When Ag2Al (P-62m, hexagonal) is calculated with LDA (VWN), the calculated Eg is 0.00 eV.

We ran HSE12s on enargite Cu3AsS4 ((100) in-plane biaxial strain of -0.5%) and found that its calculated Eg is 1.69 eV. Experimentally, unstrained Cu3AsS4 (Pmn21) has a band gap of 1.24 eV.

We ran r²SCANh on HgCdSTe (P3m1, trigonal) and found that its calculated Eg is 0.48 eV.

We ran SG4 on Sr2ThCu2S5 (C2/m) and found that its calculated Eg is 0.72 eV.

We ran RS-DDH on half-Heusler ZrCoBi and found that its calculated Eg is 1.24 eV.

We ran HSE06 on InGaPAs (P3m1, trigonal) ((10-10) in-plane biaxial strain of -1.6%) and found that its calculated Eg is 0.82 eV.

When Mg2Pd3Sn (P-3m1) is calculated with HSE12, the calculated Eg is 0.00 eV.

We ran PBEsol on WCo2Cu (I4/mmm, tetragonal) and found that its calculated Eg is 0.00 eV.

When As2SSe2 (C2/m, monoclinic) is calculated with evGW0@r²SCAN, the calculated Eg is 1.24 eV. Measurements on As2SSe2 (amorphous) find an optical gap of 1.62 eV (298 K, glass; edge at 15% transmission, 0.178 cm thick (absorption about 8 cm-1), optical transmission).

We ran HSEsol on Al3B3P4As2 (P3m1, trigonal) and found that its calculated Eg is 0.90 eV.

We ran LDA on TaRu3Ge2 (P4/mmm, tetragonal) (uniaxial [001] strain of -1.6%) and found that its calculated Eg is 0.00 eV.

When Al5P2AsSb2 (R3m, rhombohedral) is calculated with GW (G0W0@HSE06), the calculated Eg is 1.09 eV.